First-principles data

Crystal; Symmetry; Method; Result; lab value
RuZr4; No. 87; r2SCAN; V/N 21 Å³/atom; -
FeThY2C3; No. 123; r2SCAN; "ρ 6.95 g/cc; E_hull (compound itself excluded from the hull) 114 meV per atom; cohesive energy per atom 6.24 eV per atom; electronic density of states at the Fermi level N(EF) 0.61 per eV per atom"; -
MoScAgO5; No. 194; r2SCAN; V/N 16 Å³/atom; -
PdMn2; No. 63; r2SCAN; formation energy per atom -0.2 eV per atom; -
Sn2Ba; No. 164; r2SCAN; V/N 36 Å³/atom; volume = 34.65 Å³/atom (293 K, diffraction)
SnTiO4; No. 14; r²SCAN+rVV10; V/N 11 Å³/atom; -
Sn2ScSbS6; No. 1; DD-RSH-CAM with spin-orbit coupling; calculated DD-RSH-CAM Eg(min. direct) − Eg(fundamental) 0.12 eV; -
Zn2Cu3O5; No. 139; r2SCAN; V/N 10 Å³/atom; -